First-principles data

Crystal, Symmetry, System, Functional, Remark, Result, experimental value
GdY₂Zn₆Al₆, Fmmm, -, HSE06, -, net magnetic moment 0.48 μB/atom, -
UAu2Al2, Cmme, -, SevenNet-0 (machine-learned potential), not the ground state, lowest optical phonon at the zone centre (negative if imaginary) 37.32 cm⁻¹, -
Sb₂SeTe₂, P2₁/m, "two-dimensional structure, thickness 1 layer", LDA, -, ionization energy 5.35 eV, -
Co2AuCuSn4, P-3m1, "(10-10) surface, 3.5 Å film", HSE06, -, calculated band gap 0.00 eV, -
HgAsP(11-20) surface, R3m, film thickness 10.2 Å, PBEsol, -, ionization energy 4.67 eV, -
Zr3Ti4N7, R-3m, "C substituting for N (site 4 of 4), 14.3% C", HSE03, -, density of states within about 0.4 eV of the Fermi level 0.307 states/eV per atom, -
Ni2PtF8, -, "(001) film, about 8 Å thick (on the ordered crystal's own axes)", HISS, not the ground state, net magnetic moment 0.36 μB/atom, -
Ta₃Sn, P4/mmm, "Bi substitutional on Sn (BiSn), substitution level 1/8", PBEsol, -, density of states within about 0.4 eV of the Fermi level 0.707 states/eV per atom, -
LaPt₂Ga(10-10) surface, P6₃/mmc, film thickness 15.2 Å, r2SCAN, -, calculated band gap 0.00 eV, -
Ba2CoGe2O7, P-421m, "neutral O vacancy (next to 1 Co and 1 Ge), 24-atom cell", RS-DDH, -, calculated widest gap near the Fermi level 4.676 eV; calculated gap between filled and empty levels 4.676 eV; net spin moment of the cell 6 μB; largest spin moment on one atom 2.619 μB, -
Rb₃As₂(110) surface, C2/c, film thickness 18.9 Å, N12, -, work function 1.53 eV, -
AgRh₅Se₈, I-4m2, "neutral Rh vacancy (VRh) (4-fold site), periodic cell with 28 atoms", HISS, -, density of states within about 0.4 eV of the Fermi level 0.344 states/eV per atom, -
B4 MgSe, -, -, DSH, -, calculated widest gap near the Fermi level 4.590 eV; calculated gap between filled and empty levels 4.590 eV, "MgSe (zinc blende, F-43m): band gap = 4.05 eV (300 K)"
CaLaCo₄Ge₄(101) surface, P4/mmm, film thickness 7.4 Å, r²SCAN+rVV10, -, work function 4.40 eV, -
CsEuS₂, R-3m, -, HSE06, doubtful, calculated band gap 1.15 eV, -
CdHgSSe, P3m1, "neutral Hg vacancy (VHg) (next to 3 S and 1 Se), periodic cell with 36 atoms", AM05, -, calculated widest gap near the Fermi level 0.361 eV; calculated gap between filled and empty levels 0.000 eV, -
ScIn4N5, I4/m, "(100) surface, 14.6 Å film", PBEsol, doubtful: the gap is so narrow that the bands may be crossed or inverted, calculated band gap 0.07 eV, -
ScZn2Ga, P4/mmm, -, r2SCAN, -, formation energy -0.41 eV/atom, -
Na₃Sr₃Sb₂Bi, -, "thin film exposing the (10-10) face, thickness t ≈ 14 Å (ordered-cell indices), Ca substitution at the outermost Sr sites", r2SCAN, -, ionization energy 3.33 eV, -
CuSe2Cl, P21/c, "sheet, 5 layers", rVV10, -, electron affinity 5.20 eV, -
HfTi₂GeO₈, Pmm2, "N substitutional on O (NO) (site 6 of 8), substitution level 1/32", r2SCAN, -, lattice constant a 3.793 Å; lattice constant b 3.801 Å; lattice constant c 9.888 Å; mean distance from the doped site to its 5 nearest neighbours 2.228 Å; change in volume per atom 0.327 %, -
LaPdAuIn, R3m, -, PBEsol, -, elastic Debye temperature 193.8 K, -
tetragonal TlS, I4/mcm, -, PET-OMAD-S (machine-learned potential), -, volume 25.2 Å³/atom, volume = 25.76 Å³/atom (diffraction)
TaNbC₂, P-1, "neutral C vacancy (VC) (site 2 of 5), periodic cell with 32 atoms", PBEsol, -, density of states within about 0.4 eV of the Fermi level 0.349 states/eV per atom, -